DFT results

## brucite MgH2O2 (P-3m1), at 3 GPa
HSE06@PBE results
computed smallest direct gap: 6.784 eV

## γ-CuBr
PBE0 results
computed band gap: 2.10 eV
experiment: band gap = 3.07 eV (zinc blende, 0 K, direct)

## MgSr3O4 (Pm-3m)
PBE+D3(BJ) results
shear modulus (Hill average): 64.53 GPa
Young's modulus (Hill average): 158.8 GPa
Poisson's ratio (Hill average): 0.230
longitudinal speed of sound in a polycrystal: 6.293 km/s
transverse speed of sound in a polycrystal: 3.726 km/s
elastic Debye temperature: 490.9 K

## ordered KBr0.5Cl0.5 (P4/mmm)
r²SCAN+D3(BJ) results
electron effective mass: 0.42 electron masses

## zinc-blende AlP (F-43m), +2% biaxial strain in the (001) plane
GFN1-xTB (tight binding) results
energy relative to the unstrained cell: 5.109 meV/atom
mean in-plane stress, positive in tension: 1.851 GPa

## ordered Mg0.5Zn0.5O (P4/mmm)
GW (G₀W₀@PBE) results
computed smallest direct gap: 4.593 eV
experiment: Mg0.5Zn0.5O (alloy, P63mc): band gap = 4.5 eV (film)

## purple gold (Al2Au)
DFT-PBEsol results
density of states within about 0.2 eV of the Fermi level: 0.303 states/eV per atom
mean Fermi velocity: 10.88 10⁵ m/s
Drude plasma energy (mean over directions): 7.604 eV
resistivity times mean free path, ρλ (mean over directions): 10.14 10⁻¹⁶ Ω m²

## Ga (Cmce), at 5 GPa
revPBE results
remark: doubtful
mean Fermi velocity: 8.365 10⁵ m/s

## Ni2YSi2 (I4/mmm)
LAK results
density of states within about 0.2 eV of the Fermi level: 0.630 states/eV per atom

## ZnTe (F-43m), +1% biaxial strain in the (111) plane, other dimensions held
RPBE results
energy relative to the unstrained cell: 1.749 meV/atom
mean in-plane stress, positive in tension: 0.890 GPa

## B4Sb3P (P-43m)
DFT-PBE results
energy of mixing from BP and BSb in the F-43m structure: 92.81 meV/atom

## CsO3Cl (R3m)
DFT-PBEsol results
remark: without LO-TO splitting
highest zone-center phonon: 926 cm⁻¹

## Al2PSb (P-4m2), +1.5% uniaxial strain along [001], other dimensions held
DFT-HSE06 results
computed smallest direct gap: 1.232 eV

## BeZnSeTe (R3m), -3% biaxial strain in the (0001) plane, other dimensions held
mBJ results
computed band gap: 2.81 eV

## SrGaSnH (P3m1)
DFT-PBE results
computed band gap: 0.43 eV

## NbZrC2 (P4/nmm), 2 + 2 superlattice
DFT-PBEsol results
volume: 11.8 Å³ per atom

## rock-salt RbCl, at 0.5 GPa
PET-OMAD-S (machine-learned potential) results
shear modulus (Hill average): 8.68 GPa
Young's modulus (Hill average): 22.49 GPa
elastic constant C11: 43.79 GPa
elastic constant C12: 5.74 GPa
elastic constant C44: 4.81 GPa
Poisson's ratio (Hill average): 0.296
experiment: RbCl (Fm-3m) at ambient pressure: C11 = 36.1 GPa (single crystal, 300 K), C44 = 4.7 GPa (single crystal, 300 K), Poisson's ratio = 0.3 (polycrystal, 298 K); RbCl (NaCl structure, Fm-3m) at ambient pressure: Young's modulus = 19.73 GPa (polycrystal, 298 K, Voigt-Reuss-Hill average of single-crystal constants, from single-crystal elastic constants); RbCl (rock salt, Fm-3m) at ambient pressure: shear modulus = 7.64 GPa (300 K, Hill average of single-crystal elastic constants, ultrasonic pulse), C12 = 6.2 GPa (single crystal)

## MoTa (Pm-3m), on the lattice of WMo
MACE-MPA-0 (machine-learned potential) results
remark: without LO-TO splitting
highest zone-center phonon: 225 cm⁻¹

## zinc-blende GaP, +2.4% biaxial strain in the (001) plane
DFT-PBEsol results
Poisson's ratio (Hill average): 0.224
longitudinal speed of sound in a polycrystal: 5.966 km/s
transverse speed of sound in a polycrystal: 3.560 km/s
elastic Debye temperature: 427.9 K
experiment: unstrained GaP (F-43m): Poisson's ratio = 0.305 (298 K), longitudinal speed of sound = 6.3 km/s, transverse speed of sound = 3.75 km/s; unstrained GaP (zincblende, F-43m): Debye temperature = 445 K

## NiZrGe half-Heusler
DFT-PBEsol results
density: 7.494 g/cm³
mean distance to the nearest neighbour: 2.521 Å
lattice constant a: 5.821 Å
mean distance from the Zr site to its 4 nearest neighbours: 2.521 Å

## NaI (Fm-3m)
DFT-PBE results
volume: 34.9 Å³ per atom
experiment: volume = 33.90 Å³/atom (diffraction)

## B2NP (Cm), +1.5% uniaxial strain along [010]
r²SCAN+D3(BJ) results
lattice constant a: 5.727 Å
lattice constant b: 2.799 Å
lattice constant c: 4.944 Å
density: 2.851 g/cm³
mean distance to the nearest neighbour: 1.623 Å
shortest distance from N to its first shell of neighbours: 1.532 Å

## MgSiS3 (R-3)
PBE0@PBE results
computed band gap: 3.23 eV

## Ni2CaGe2 (I4/mmm)
DFT (LDA) results
density of states within about 0.2 eV of the Fermi level: 0.597 states/eV per atom

## SiC (P-6m2)
TPSS results
density of states within about 0.2 eV of the Fermi level: 0.278 states/eV per atom
mean Fermi velocity: 10.85 10⁵ m/s

## C54 TiSi2 (Fddd), +1% biaxial strain in the (001) plane
BLYP results
volume: 15.3 Å³ per atom
experiment: unstrained TiSi2 (Fddd): volume = 14.14 Å³/atom (diffraction)

## zinc-blende Si0.5Ge0.5, -1.5% biaxial strain in the (001) plane, other dimensions held
DFT-PBEsol results
electron effective mass: 0.26 electron masses

## Ga2La (P6/mmm)
DFT-r2SCAN results
density of states within about 0.2 eV of the Fermi level: 0.447 states/eV per atom
mean Fermi velocity: 5.213 10⁵ m/s

## ZnSiN2 (P3m1), -1% biaxial strain in the (0001) plane
PET-OMat-S (machine-learned potential) results
volume: 10.6 Å³ per atom

## antifluorite Na2Te, at 4 GPa
DFT-PBE results
remark: doubtful
hole mass (harmonic mean over directions): 0.626 m_e

## MgCsF3 (Pm-3m)
r²SCAN+D3(BJ) results
volume: 14.6 Å³ per atom

## 1T-SnS2, +1% biaxial strain in the (0001) plane, other dimensions held
PBE+D3 results
electron effective mass: 0.44 electron masses